Calculated properties

Crystal, Space group, System, Method, Remark, Result, expt.
triclinic BaSc2Te4O12, "P-1, triclinic", -, hybrid DFT (HSE06), -, volume 17.2 Å³/atom, -
orthorhombic selenium monoxide, "Ama2, orthorhombic", -, sX-LDA, -, calculated band gap 0.91 eV, -
caesium silver indium chloride double perovskite, "Fm-3m, cubic", -, DFT (PBEsol), without LO-TO splitting, highest zone-center phonon frequency 276 cm-1, "highest zone-centre phonon 298 cm⁻¹ (powder, Raman spectroscopy)"
trigonal Ta3Co7MoAl, "P3m1, trigonal", -, PET-OMat-S (machine-learned potential), -, elastic constant C44 59.61 GPa; Poisson's ratio (Hill average) 0.328; longitudinal speed of sound in a polycrystal 5.411 km/s; transverse speed of sound in a polycrystal 2.740 km/s; elastic Debye temperature 389.2 K, -
epsilon-Ti2N, P42/mnm, "+2.4% biaxial strain in the (110) plane, other dimensions held", r²SCAN+rVV10, -, density of states within about 0.2 eV of the Fermi level 0.486 states/eV per atom, -
khatyrkite (Al2Cu), -, -1.5% [100] uniaxial strain, DFT (r2SCAN), -, lattice constant c 4.832 Å; density 4.546 g/cm³; mean distance to the nearest neighbour 2.501 Å; shortest distance from Cu to its first shell of neighbours 2.416 Å; longest distance from Cu to its first shell of neighbours 2.548 Å; mean transverse strain 0.435 %, "unstrained Al2Cu (I4/mcm): density 4.35 g/cm³; unstrained Al2Cu (khatyrkite, I4/mcm): a = 6.07, c = 4.89 Å (X-ray diffraction)"
Ba2Ir3O8, C2/m, -1.2% biaxial strain in the (001) plane, DFT (PBEsol), -, "energy relative to the unstrained cell 2.415 meV/atom; mean in-plane stress, positive in tension -1.876 GPa", -
Cr2Co2C, R-3m, -, DFT (r2SCAN), -, volume 10.5 Å³/atom, -
triclinic SrAsP2, "P-1, triclinic", -, DFT (r2SCAN), -, bulk modulus 48 GPa, -
rhombohedral In3GaN4, "R-3m, rhombohedral", -, DFT (r2SCAN), -, volume 11.9 Å³/atom, -
cubic NbMo4Co, "F-43m, cubic", -, DFT (PBEsol), not the ground state, density of states within about 0.2 eV of the Fermi level 1.605 states/eV per atom; spin polarisation near the Fermi level -22.24 %; shear modulus (Hill average) 56.67 GPa; Young's modulus (Hill average) 155.9 GPa; elastic constant C11 255.9 GPa; elastic constant C12 185.2 GPa, -
triclinic Cu4Ag2Al9, "P-1, triclinic", -, DFT (r2SCAN), -, volume 14.7 Å³/atom, -